Compound & Space group & Case & Functional & Remark & Result & experimental value \\
\hline
ordered Ag2ZnSiSe1.5S2.5 & P1, No. 1 & under uniaxial strain of +4.5% in the [100] direction & DFT-r2SCAN & - & static dielectric constant 9.4 & - \\
Ag2InGaGeO6 & C2, No. 5 & - & PBEsol+D3(BJ) & - & calculated band gap 0.74 eV & - \\
Ta2NiAl3 & P63/mmc & at 20 GPa & r2SCAN+rVV10 & - & density of states within about 0.4 eV of the Fermi level 0.362 states/eV per atom & - \\
SnSb2Te4 & R-3m, No. 166 & under uniaxial strain of -0.5% in the [1-100] direction & LC-ωPBE & - & calculated smallest direct gap 3.462 eV & - \\
W6AlSi & Pm-3 & - & DFT-PBEsol & without LO-TO splitting & highest zone-center phonon 357 cm⁻¹ & - \\
BaSc2S2Se2 & Cccm, No. 66 & - & r2SCAN0 & - & calculated smallest direct gap 4.511 eV & - \\
Mn4CP & I422, No. 97 & - & DFT-PBEsol & - & density of states within about 0.2 eV of the Fermi level 1.045 states/eV per atom; spin polarisation near the Fermi level 21.79 %; shear modulus (Hill average) 86.89 GPa; Young's modulus (Hill average) 237.6 GPa; elastic constant C11 406.9 GPa; elastic constant C12 264.3 GPa & - \\
Pd5Pt & Cmmm, No. 65 & - & DFT-r2SCAN & - & density of states within about 0.2 eV of the Fermi level 1.944 states/eV per atom & - \\
ScZnIn2 & P4/mmm, No. 123 & - & DFT-PBEsol & - & bulk modulus 76 GPa & - \\
anatase TiO2 & I41/amd & - & DFT (LDA) & - & calculated band gap 1.99 eV & optical gap = 3.2 eV (the edge, not the first allowed direct transition, at room temperature, by optical absorption) \\
TiTaWCu & F-43m, No. 216 & - & DFT-HSE06 & - & lowest optical phonon at the zone centre (negative if imaginary) 167.3 cm⁻¹ & - \\
KRb3Sr4BiAs3 & I4mm & - & optPBE-vdW & - & volume 41.6 Å³ per atom & - \\
NbAl & Fd-3m, No. 227 & lattice parameters set to WAl values & HSE12 & doubtful & mean Fermi velocity 7.005 10⁵ m/s & - \\
BaHfN2 & P4/nmm, No. 129 & - & DFT-HSE06 & without LO-TO splitting & highest zone-center phonon 726 cm⁻¹ & - \\
Au6LiAg & Cmmm, No. 65 & under uniaxial strain of +1.5% in the [010] direction & MACE-MPA-0 (machine-learned potential) & - & energy relative to the unstrained cell 0.564 meV/atom; uniaxial stress, positive in tension 0.700 GPa & - \\
Sn2TeSe2S4 & C2 & - & HSE06+D3(BJ) & - & calculated band gap 0.87 eV & - \\
Mo3Cu & Pm-3n & - & PET-OMat-S (machine-learned potential) & - & formation energy 0.19 eV per atom & - \\
YN2 & C2/c, No. 15 & lattice parameters set to LaN2 values & DFT-HSE06 & - & calculated band gap 0.00 eV & - \\
Zr2CuGe & P4/mmm, No. 123 & - & MACE-MPA-0 (machine-learned potential) & - & shear modulus (Hill average) 35.73 GPa; Young's modulus (Hill average) 96.39 GPa; elastic constant C11 134.0 GPa; elastic constant C12 83.67 GPa; elastic constant C13 90.87 GPa; elastic constant C33 165.0 GPa & - \\
Cs2AgAs & Cmcm, No. 63 & under biaxial strain of +4.5% in the (001) plane, other dimensions fixed & r2SCAN+D4 & doubtful & mean electronic relative permittivity 6.019; long-wavelength refractive index (mean over directions) 2.453 & - \\
Pb4Cd2S3Se3 & C2/m & +2.25% uniaxial strain along [010], other dimensions held & DFT (LDA) & - & energy relative to the unstrained cell 4.080 meV/atom; uniaxial stress, positive in tension 2.349 GPa & - \\
Ag10PtAu & Fmmm, No. 69 & +3% equibiaxial strain in (100) & DFT-r2SCAN & doubtful & energy relative to the unstrained cell 15.71 meV/atom & - \\
Cu2Sb & P63/mmc, No. 194 & - & mBEEF & doubtful: it includes the strain energy of another functional's geometry & formation energy 0.10 eV per atom & Cu2Sb (P4/nmm): formation enthalpy = -12.6 kJ/mol (298 K) \\
CdSiTeO6 & P312, No. 149 & - & BEEF-vdW & - & elastic constant C33 142.3 GPa; elastic constant C44 36.25 GPa; Poisson's ratio (Hill average) 0.295; longitudinal speed of sound in a polycrystal 5.983 km/s; transverse speed of sound in a polycrystal 3.226 km/s; elastic Debye temperature 468.7 K & - \\
MgPt6Cu & Fm-3m, No. 225 & - & PET-OMAD-S (machine-learned potential) & - & formation energy -0.33 eV per atom & - \\
Al3PSb2 & P3m1, No. 156 & +1.6% strain along [0001], no Poisson relaxation & LC-ωPBE & - & calculated smallest direct gap 5.406 eV & - \\
Sn2TiSe6 & C2/m & - & rev-vdW-DF2 & - & volume 25.5 Å³ per atom & - \\
RbTaSCl4 & C2 & +2% biaxial strain in the (010) plane & PET-OMAD-S (machine-learned potential) & - & volume 28.0 Å³ per atom & - \\
BaPdO3 & P63mc, No. 186 & under uniaxial strain of +1.2% in the [11-20] direction & DFT-PBEsol & - & volume 14.9 Å³ per atom & - \\
MoP & P-6m2, No. 187 & under uniaxial strain of +0.8% in the [1-100] direction & rVV10 & - & lowest optical phonon at the zone centre (negative if imaginary) 378.6 cm⁻¹ & - \\
Rb3TeF & Pm-3m, No. 221 & +2% equibiaxial strain in (001) & PET-OMAD-S (machine-learned potential) & without LO-TO splitting & highest zone-center phonon 194 cm⁻¹ & - \\
Au2CuSbSe4 & I-42m, No. 121 & P = 2 GPa & r2SCAN+SOC & - & density of states within about 0.2 eV of the Fermi level 0.406 states/eV per atom & - \\